With HSE06+D3, we obtain for ThZnPN (P3m1) an energy of formation of -1.19 eV/atom.

With an optimally tuned hybrid (PBE-based), we obtain for Li2BeSiO4 (Pc) a theoretical excess of the least direct gap over the band gap, by the optimally tuned hybrid of 0.29 eV, a tuned share of exact exchange at short range of 37.2 % and a spread of the Wannier function that it's tuned on of 0.90 Å².

With VASP (PBEsol), we obtain for SnSe, doped with 10^17.7 cm⁻³ Na, grown at 360 °C with anion share 1 (remark: an upper limit) a log10 of the compensating charge per cm³ of 12.

As measured, the (110) surface of ZnS (F-43m) has an ionisation energy of 7.5 eV ((110) face, photoemission) and an electron affinity of 3.8 eV ((110) face, photoemission ionisation energy minus band gap). With r2SCAN+rVV10, we obtain for the (110) surface of zinc-blende ZnS (F-43m) a semilocal ionisation energy of 6.32 eV and a semilocal electron affinity of 3.61 eV.

With DFT (r2SCAN), we obtain for monoclinic CuMgGaCl6 (Cc) a theoretical least direct gap of 2.51 eV.

With the study of a defect (r2SCAN+rVV10, against HSE06's band edges, with one trapped carrier's self-interaction removed), we obtain for Na on Sr's site in Sr2SiSe4 (P21) a defect's formation energy in mid-gap, under the growth that favours it of -0.49 eV.

Calculations on tetragonal TlCuS (P4/nmm) with HSE06+D3 yield a theoretical least direct gap of 1.63 eV, a density of 8.43 g/cm³ and an energy above competing phases of -17 meV/atom.

With r2SCAN+rVV10, we obtain for PbPtO2 (Imma) a density of 11.87 g/cm³, an energy above competing phases of 11 meV/atom and a cohesive energy of 4.63 eV/atom.

Calculations on BaLa2Rh3Si3 (Pmmn) with r2SCAN+rVV10 yield a density of 6.72 g/cm³, an energy above competing phases of 64 meV/atom, a cohesive energy of 5.65 eV/atom and a states at Fermi level of 0.49 per eV per atom.

With hybrid DFT (HSE06), we obtain for monoclinic K2PO4 (C2/m) a theoretical least direct gap of 5.98 eV.

Calculations on tetragonal Ba3Y2O5Se (P4/mmm) with r2SCAN, of the electrons alone yield a refractive index of 2.088 and a birefringence of 0.008.

With r2SCAN+rVV10, we obtain for the (11-1) monoclinic TlInCl6 surface (C2) a surface energy of 0.26 J/m2.